DFT results

formula & symmetry & case & functional & remark & result & experiment \\
\hline
GaAl2PAs2 & P3m1 & +1% uniaxial strain along [0001] & GFN1-xTB (tight binding) & - & mean atomic volume 22 A^3/atom & - \\
NaCl-type indium monophosphide & - & - & DFT (PBE) & - & mean atomic volume 21 A^3/atom & InP (F-43m): volume 25.03 Å³/atom (diffraction) \\
trigonal AgF$_6$LiMn & P$\bar{3}$, trigonal & - & r2SCAN meta-GGA & - & largest atomic spin magnetic moment 2.850 μ_B & - \\
trigonal Co$_2$PdSi$_6$ & P$\bar{3}$m1, trigonal & - & WC & - & DOS within ~0.2 eV of E$_F$ 0.249 states/eV per atom & - \\
In2GaAlSb4 & Pm & - & PET-OMAD-S (machine-learned potential) & - & lowest Γ-point phonon frequency excluding acoustic modes (imaginary reported as negative) 30.10 cm^-1 & - \\
ScInN2 & P4/mmm & at 6 GPa & DFT (PBE) & - & mean atomic volume 12 A^3/atom & - \\
Rb2Sn2O3 & R-3m & - & DFT (PBE) & - & calculated lowest direct band-gap energy E$_{dir}$ 1.227 eV & - \\
monoclinic AsCoP & P2$_1$, monoclinic & -1.2% biaxial strain in the (001) plane & DFT (PBE) & doubtful & ⟨σ$_∥$⟩ (tension positive) -4.325 GPa & - \\
rhombohedral Co$_3$Cu$_3$Sn$_2$ & R$\bar{3}$m, rhombohedral & - & SevenNet-l3i5 (machine-learned potential) & without LO-TO splitting & top zone-centre optical mode 236 cm^-1 & - \\
trigonal Mg$_2$O$_3$Zn & P3m1, trigonal & P3m1 order with 17% unlike pairs & r2SCAN meta-GGA & - & lattice parameter a 3.266 angstrom; lattice parameter c 15.33 angstrom; calculated density 3.799 g cm⁻³; average nearest-neighbour interatomic distance 1.970 angstrom & - \\
epsilon-iron monosilicide & - & +0.5% biaxial strain in the (111) plane & HSE06 hybrid DFT & doubtful: the k-points may have missed a band edge, or a crossing of bands & calculated electronic band gap 1.4 eV & unstrained FeSi (P213): band gap 0.04 eV (approximate value, correlation-induced gap) \\
orthorhombic MoO$_{12}$W$_3$ & Pmm2, orthorhombic & - & PET-OMat-S (machine-learned potential) & without LO-TO splitting & top zone-centre optical mode 988 cm^-1 & - \\